Formula & Symmetry & System & experimental value & Method & Remark & Result \\
\hline
rhombohedral germanium monoselenide & - & - & c = 10.01 Å (powder XRD); GeSe (orthorhombic, Pnma): density 5.52 g/cm³ & rev-vdW-DF2 & - & lattice parameter a 3.961 Å; cell length c 10.22 Å; density ρ 5.436 g cm⁻³; average nearest-neighbor distance ⟨d_NN⟩ 2.674 Å; average distance between Se and its 3 nearest neighbours 2.674 Å \\
tetragonal Sr₂SnRuO₆ & #87 & N(O) center (6-fold site), 16.7% N doping & - & DFT (PBEsol) & - & lattice parameter a 5.636 Å; cell length c 8.036 Å; average distance from the impurity site to the 2 nearest atoms 1.973 Å; ΔV/V (per-atom volumes) 0.730 % \\
rhombohedral ZnCdTe₂ & #160 & - & - & DFT (PBE) & - & lattice parameter a 4.519 Å; cell length c 22.27 Å \\
rhombohedral LiZn₃SbO₆ & #167 & Cd(Li) center, 1-in-4 replacement & - & DFT (PBEsol) & - & lattice parameter a 9.159 Å; cell length c 10.92 Å; average distance from the impurity site to the 6 nearest atoms 2.324 Å; ΔV/V (per-atom volumes) 3.237 % \\
1T-niobium disulphide & - & - & NbS2 (P-3m1): a = 3.42, c = 5.938 Å (film, 293 K, synchrotron powder XRD); NbS2 (R3m): density 4.54 g/cm³ & r²SCAN+D3(BJ) & - & lattice parameter a 3.371 Å; cell length c 5.892 Å; density ρ 4.496 g cm⁻³; average nearest-neighbor distance ⟨d_NN⟩ 2.473 Å; average distance between Nb and its 6 nearest neighbours 2.473 Å \\
BaCuNiAs2 & I-4m2 & - & - & DFT (PBE) & - & lattice parameter a 4.202 Å; cell length c 11.73 Å; density ρ 6.565 g cm⁻³; average nearest-neighbor distance ⟨d_NN⟩ 2.627 Å; smallest interatomic separation 2.425 Å \\
tetragonal TiNbCuAl₅ & #123 & Zr(Nb) center, 1-in-4 replacement & - & DFT (r2SCAN) & - & lattice parameter a 3.833 Å; cell length c 8.551 Å; average distance from the impurity site to the 12 nearest atoms 2.917 Å; ΔV/V (per-atom volumes) 1.770 % \\
trigonal WMoSe₂Te₂ & #156 & Sb(W) center, 1-in-4 replacement & - & PBE+D3(BJ) & - & lattice parameter a 3.434 Å; cell length c 13.21 Å; average distance from the impurity site to the 6 nearest atoms 2.848 Å; ΔV/V (per-atom volumes) 3.294 % \\
Ta3Nb3Sn2 & Pmm2 & - & - & DFT (PBEsol) & - & lattice parameter a 5.199 Å; length of lattice vector b 5.321 Å; cell length c 5.254 Å; density ρ 12.10 g cm⁻³; average nearest-neighbor distance ⟨d_NN⟩ 2.665 Å; average distance between Nb and its 14 nearest neighbours 3.062 Å \\
trigonal WMoSi₂ & #164 & - & - & DFT (PBEsol) & - & lattice parameter a 3.097 Å; cell length c 7.034 Å; density ρ 9.549 g cm⁻³; average nearest-neighbor distance ⟨d_NN⟩ 2.503 Å; smallest interatomic separation 2.499 Å \\
tetragonal CSi₇ & #115 & N(C) center, 1-in-4 replacement & - & DFT (r2SCAN) & - & lattice parameter a 3.664 Å; cell length c 10.32 Å; average distance from the impurity site to the 4 nearest atoms 2.080 Å; ΔV/V (per-atom volumes) -0.196 % \\
wurtzite indium(III) nitride & - & - & a = 3.53, c = 5.69 Å & DFT (LDA) & - & lattice parameter a 3.508 Å; cell length c 5.670 Å \\
Heusler TiRu2Al & Fm-3m & Si substituting for Al, 1 in 8 & - & DFT (r2SCAN) & - & lattice parameter a 6.046 Å; average distance from the impurity site to the 8 nearest atoms 2.584 Å; ΔV/V (per-atom volumes) -0.533 % \\
CdZnO2 & P3m1 & - & - & DFT (PBEsol) & - & lattice parameter a 3.369 Å; cell length c 5.615 Å; density ρ 6.311 g cm⁻³; average nearest-neighbor distance ⟨d_NN⟩ 2.013 Å; average distance between Cd and its 4 nearest neighbours 2.161 Å \\
Ni8SnGeSi6 & Amm2 & - & - & DFT (r2SCAN) & doubtful: the k-mesh, or the interpolation on it, may be too coarse & lattice parameter a 6.194 Å; length of lattice vector b 6.629 Å \\
Li2Si & R-3m & Cd substituting for Li (11-fold site), 1 in 16 & - & DFT (PBEsol) & - & lattice parameter a 4.351 Å; cell length c 18.27 Å; average distance from the impurity site to the 11 nearest atoms 2.893 Å; ΔV/V (per-atom volumes) -0.033 % \\
tetragonal perovskite lead titanium oxide & - & - & a = 3.899, c = 4.153 Å (tetragonal perovskite) & DFT (PBEsol) & - & lattice parameter a 3.874 Å; cell length c 4.194 Å \\
PtNiAl3 & P3m1 & - & - & DFT (PBE) & - & lattice parameter a 4.146 Å; cell length c 5.086 Å; density ρ 7.342 g cm⁻³; average nearest-neighbor distance ⟨d_NN⟩ 2.489 Å; smallest interatomic separation 2.461 Å \\
η2-AlCu & - & Co(Cu) center (site 3 of 3), 1-in-15 replacement & - & DFT (LDA) & - & lattice parameter a 11.83 Å; length of lattice vector b 4.007 Å; cell length c 6.731 Å; average distance from the impurity site to the 11 nearest atoms 2.505 Å; ΔV/V (per-atom volumes) -0.644 % \\
zinc-blende GeC & F-43m & Ga substituting for Ge, 1 in 16 & - & DFT (r2SCAN) & - & lattice parameter a 4.575 Å; ΔV/V (per-atom volumes) 0.287 % \\
orthorhombic AlGa₂N₃ & #36 & O(N) center (next to 2 Al and 2 Ga), 16.7% O doping & - & DFT (PBEsol) & - & lattice parameter a 9.463 Å; length of lattice vector b 5.554 Å; cell length c 5.189 Å; average distance from the impurity site to the 4 nearest atoms 2.011 Å; ΔV/V (per-atom volumes) 2.752 % \\
monoclinic GaAlO₃ & #8 & Pb(Al) center (4-fold site), 25% Pb doping & - & DFT (PBEsol) & - & lattice parameter a 12.33 Å; length of lattice vector b 3.072 Å; cell length c 5.877 Å; average distance from the impurity site to the 4 nearest atoms 2.136 Å; ΔV/V (per-atom volumes) 8.049 % \\
HgZnSe2 & P3m1 & Bi substituting for Se (next to 3 Hg and 1 Zn), 1 in 16 & - & DFT (r2SCAN) & - & lattice parameter a 4.153 Å; cell length c 14.14 Å; average distance from the impurity site to the 4 nearest atoms 2.753 Å; ΔV/V (per-atom volumes) 1.230 % \\
rhombohedral VAlO₃ & #161 & Sn(V) center, 1-in-8 replacement & - & DFT (PBE) & - & lattice parameter a 4.993 Å; cell length c 13.49 Å; average distance from the impurity site to the 6 nearest atoms 2.085 Å; ΔV/V (per-atom volumes) 1.916 % \\